{"compound": "Heusler Co2MnSi", "system": "(110) face, 5.8 Å slab", "method": "DFT-PBE", "magnetic moment per atom [Bohr magnetons per atom]": 1.0}
{"compound": "beta-FeB", "space_group": "Pnma", "system": "(001) surface, 5.9 Å film", "method": "DFT (r2SCAN)", "magnetic moment per atom [Bohr magnetons per atom]": 1.1}
{"compound": "Fe2PtPd", "space_group": "Pmmm", "system": "(110) face, 6.5 Å slab", "method": "revPBE", "magnetic moment per atom [Bohr magnetons per atom]": 1.7}
{"compound": "Cs2CoNiCl6", "space_group": "P-3m1", "method": "DFT (r2SCAN)", "magnetic moment per atom [Bohr magnetons per atom]": 0.5}
{"compound": "CdIrO3", "space_group": "Cmcm", "method": "DFT (r2SCAN)", "magnetic moment per atom [Bohr magnetons per atom]": 0.2}
{"compound": "TiGa3O6", "space_group": "R3", "method": "WC", "magnetic moment per atom [Bohr magnetons per atom]": 0.1}
{"compound": "PdFe3", "space_group": "Fm-3m", "method": "DFT-PBE", "magnetic moment per atom [Bohr magnetons per atom]": 2.2}
{"compound": "L12 PtNi3", "space_group": "Pm-3m", "system": "(111) face, 4.2 Å slab", "method": "DFT (LDA)", "magnetic moment per atom [Bohr magnetons per atom]": 0.6}
{"compound": "YCu2Er", "space_group": "Fm-3m", "system": "(110) face, 4.8 Å slab", "method": "DFT-PBEsol", "magnetic moment per atom [Bohr magnetons per atom]": 0.6}
{"compound": "FeCoNi", "space_group": "C2/m", "system": "(100) face, 5.9 Å slab", "method": "DFT (LDA)", "remark": "doubtful", "magnetic moment per atom [Bohr magnetons per atom]": 1.3}
{"compound": "FeCu", "space_group": "P4/mmm", "method": "DFT-PBE", "magnetic moment per atom [Bohr magnetons per atom]": 1.3, "measured": "FeCu (alloy, Fm-3m): saturation moment per atom 1.162 μB (0 K, saturation magnetization)"}
{"compound": "Co", "space_group": "Fm-3m", "system": "(001) surface, 3.5 Å film", "method": "DFT-PBEsol", "magnetic moment per atom [Bohr magnetons per atom]": 1.8}